In<sub>2</sub>GaBi<sub>3</sub>S<sub>9</sub>, free-standing 2D crystal by GGA-PBEsol => height between the outermost atoms 6.252 Å, lattice constant a 6.647 Å, mean distance from the Bi site to its 6 nearest neighbours 2.808 Å
LiZnAuSn (F-43m), at 3 GPa by optB86b-vdW => density of states within about 0.2 eV of the Fermi level 0.240 states/eV per atom, mean Fermi velocity 10.62 10⁵ m/s
TaNiSi (F-43m) by r²SCAN => lowest optical phonon at the zone centre (negative if imaginary) 237.1 cm⁻¹
Zr<sub>2</sub>HfTaGe<sub>4</sub> (Pmmm), -0.5% biaxial strain in the (010) plane by PET-OMAD-S (machine-learned potential) => energy relative to the unstrained cell 0.961 meV/atom, mean in-plane stress, positive in tension -1.730 GPa
MnCu<sub>3</sub> (Cmmm), -1.5% uniaxial strain along [010] by GGA-PBEsol (remark: not the ground state) => lattice constant a 5.201 Å, lattice constant b 7.044 Å, lattice constant c 2.600 Å, density 8.562 g/cm³, mean distance to the nearest neighbour 2.546 Å, shortest distance from Cu to its first shell of neighbours 2.546 Å
nickel disilicide (NiSi<sub>2</sub>) (Fm-3m), +1.5% biaxial strain in the (001) plane, other dimensions held by LDA => lowest optical phonon at the zone centre (negative if imaginary) 293.4 cm⁻¹
In<sub>3</sub>AlN<sub>4</sub> (P3m1) by GGA-PBE => volume 14.6 Å³/atom
Na2Au (I4/mcm) by r²SCAN => volume 24.9 Å³/atom; vs experiment: volume = 25.31 Å³/atom (diffraction)
magnesium tin nitride (MgSnN<sub>2</sub>) (P3m1) by PW91 => volume 14.8 Å³/atom
zirconium germanate (ZrGeO<sub>4</sub>) (P-4m2) by HSE06 => calculated smallest direct gap 2.631 eV
Mo<sub>2</sub>WO<sub>9</sub> (P-3m1) by GGA-PBEsol => lattice constant a 5.363 Å, lattice constant c 6.566 Å, density 5.276 g/cm³, mean distance to the nearest neighbour 1.895 Å, shortest distance from W to its first shell of neighbours 1.900 Å, longest distance from W to its first shell of neighbours 1.900 Å
CuSe2NbO7 (Cmcm) by r²SCAN+D3(BJ) => density 4.895 g/cm³, mean distance to the nearest neighbour 1.800 Å, lattice constant a 10.83 Å, lattice constant b 7.436 Å, lattice constant c 7.186 Å, mean distance from the Cu site to its 4 nearest neighbours 2.236 Å
Sr2ZrNbO6 (P4/mmm) by GGA-PBEsol (remark: doubtful: it includes the strain energy of another functional's geometry) => energy of formation -3.22 eV/atom
InNbO2S2 (P21), -0.8% biaxial strain in the (001) plane by GGA-PBEsol => lattice constant a 5.702 Å, lattice constant b 5.639 Å, lattice constant c 5.828 Å, density 5.406 g/cm³, mean distance to the nearest neighbour 2.163 Å, shortest distance from S to its first shell of neighbours 2.555 Å
SnSiO<sub>4</sub> (P2<sub>1</sub>), +1.2% uniaxial strain along [100] by HSE06@PBE => calculated smallest direct gap 4.436 eV
α-CsSnI3 (Pm-3m) by vdW-DF-cx => volume 48.1 Å³/atom; vs experiment: CsSnI3 (Pnma): volume = 43.59 Å³/atom (300 K, diffraction)
FeCoNi (Imm2) by EAM (force field) => shear modulus (Hill average) 53.83 GPa, Young's modulus (Hill average) 144.8 GPa; vs experiment: FeCoNi (alloy, Fm-3m): shear modulus = 65 GPa (isotropic average from single-crystal sound velocities); FeCoNi (Fm-3m): Young's modulus = 162 GPa (polycrystal)
TaWMo<sub>2</sub>P<sub>4</sub> (Pmm2), -0.8% biaxial strain in the (001) plane by GGA-PBE => density of states within about 0.2 eV of the Fermi level 0.379 states/eV per atom, energy relative to the unstrained cell 2.753 meV/atom, mean in-plane stress, positive in tension -3.619 GPa
Hf<sub>3</sub>ZrO<sub>8</sub> (I-42m), -2% uniaxial strain along [001] by GGA-PBEsol => lattice constant a 5.047 Å, lattice constant c 10.08 Å, density 9.761 g/cm³, mean distance to the nearest neighbour 2.068 Å, shortest distance from Hf to its first shell of neighbours 2.064 Å, longest distance from Hf to its first shell of neighbours 2.068 Å
scandium aluminate (ScAlO<sub>3</sub>) (R3m) by vdW-DF2 => elastic constant C33 267.4 GPa, elastic constant C44 114.7 GPa, Poisson's ratio (Hill average) 0.274, longitudinal speed of sound in a polycrystal 9.093 km/s, transverse speed of sound in a polycrystal 5.078 km/s, elastic Debye temperature 754.4 K; vs experiment: ScAlO3 (perovskite, Pnma): longitudinal speed of sound = 10.08 km/s (isotropic aggregate value), transverse speed of sound = 5.72 km/s (isotropic aggregate value)
Ti<sub>4</sub>GeSi<sub>7</sub> (C2), +2% uniaxial strain along [001] by r²SCAN => longest distance from Si to its first shell of neighbours 3.261 Å, mean transverse strain -0.250 %
Ga3AlSe6 (Cm) by RPBE+D3 => mean electron mass 0.19 m_e
PbSiCSn (Cm) by GGA-PBEsol => density of states within about 0.4 eV of the Fermi level 0.334 states/eV per atom
Pb<sub>5</sub>SSe<sub>2</sub>Te<sub>2</sub> (R3m) by HSE06 => calculated band gap 0.77 eV
SnZnTe<sub>2</sub> (R-3m), at 1 GPa by GGA-PBEsol => density of states within about 0.2 eV of the Fermi level 0.324 states/eV per atom, mean Fermi velocity 8.162 10⁵ m/s
PbMg<sub>4</sub>Se<sub>5</sub> (Imm2) by vdW-DF2 => calculated smallest direct gap 1.805 eV
ZnSbAsO (P4/nmm), at 3 GPa by r²SCAN => lattice constant a 3.860 Å, lattice constant c 8.835 Å, density 7.016 g/cm³, mean distance to the nearest neighbour 2.388 Å, shortest distance from O to its first shell of neighbours 2.260 Å, longest distance from O to its first shell of neighbours 2.260 Å
BaAl<sub>2</sub>HfO<sub>6</sub> (Imm2) by GGA-PBEsol => mean electron mass 1.50 m_e
MoZrCN (P4/mmm), on the lattice of HfZrCN by GGA-PBEsol => bulk modulus 203 GPa
TaMnB4 (R3m), +1% biaxial strain in the (0001) plane by MACE-MPA-0 (machine-learned potential) => energy relative to the unstrained cell 3.119 meV/atom, mean in-plane stress, positive in tension 5.615 GPa
SnGe<sub>3</sub>Te<sub>4</sub> (C2/m), -1.2% uniaxial strain along [100] by r²SCAN => lattice constant a 14.06 Å, lattice constant b 4.311 Å, lattice constant c 7.479 Å, density 6.306 g/cm³, mean distance to the nearest neighbour 2.970 Å, shortest distance from Ge to its first shell of neighbours 2.930 Å
Mg<sub>3</sub>Al<sub>4</sub> (C2/m), -1% biaxial strain in the (001) plane by EAM (force field) (remark: doubtful: it relaxed to a cell whose proportions differ from the given one's by over 8%) => volume 18.9 Å³/atom